DFT results

formula	space group	system	expt.	method	remark	cell volume per atom [Å3/atom]
Nb3WSe6	R3	-	-	PET-OMAD-S (machine-learned potential)	doubtful: it relaxed to a cell whose proportions differ from the given one's by over 8%	20
WPt₂SSe₅	P3m1, #156	-	-	LDA	-	20
La2Sc4Bi2S	Cm	-	-	r2SCAN+D3(BJ)	-	27
MgPb₃Sn₂Se₆	P3m1, #156	-	-	LDA	-	26
RuNiPtIn	F-43m	-	-	r²SCAN	doubtful	15
ordered W₀.₇₅Mo₀.₂₅S₂	Imm2, #44	-	-	rev-vdW-DF2	-	18
Hf6NO	P3	-	-	PBEsol	-	17
TiCo₄Pt	F-43m, #216	(111)-plane biaxial strain: -1.5%	-	EAM (force field)	-	12
Ti₄ZnRh	P4/nmm, #129	-1.5% [110] uniaxial strain	-	PBEsol	-	15
ZnAs₂Te	R3m, #160	-	-	BEEF-vdW	-	27
Ba₂TiRuO₆	P4/mmm, #123	P4/mmm ordering, 67% unlike pairs	-	r²SCAN	-	13
Bi₂RuTiO₆	R-3m, #166	under 4.5 GPa	-	r²SCAN	-	12
NpSn₃	P4/mmm, #123	-	NpSn3 (Pm-3m): volume = 24.77 Å³/atom (diffraction)	LDA	-	23
LaZn₂GeC	Cmcm, #63	-	-	MACE-MPA-0 (machine-learned potential)	-	18
CO₂	Pbcn, #60	under 2 GPa	CO2 (Pa-3) at ambient pressure: volume = 14.82 Å³/atom (150 K, diffraction)	LDA	-	11
Sc₂CoAs	Amm2, #38	(010)-plane biaxial strain: -2.4%	-	HSE06	-	17
SbAl₂NAs₂	Imm2, #44	-	-	PBEsol	-	20
Pb₂SnCd₂Se₅	I4mm, #107	-	-	PBEsol	-	26
Au2HgSiS2Se2	Fmm2	-	-	r²SCAN	-	24
lithium niobate-type ZnGeO₃	-	under 1.5 GPa	-	LDA	-	9
Cu2CrGeSe4	Pmn21	-	-	MACE-MPA-0 (machine-learned potential)	-	23
rock-salt InAs	Fm-3m	-	InAs (F-43m): volume = 27.79 Å³/atom (diffraction)	LDA	-	22
ordered Sn₀.₂₅Ge₀.₇₅S	Pmmm, #47	under 0.5 GPa	-	r²SCAN	-	21
Cd₅ZnS₂Te₄	P3m1, #156	-	-	r²SCAN	-	30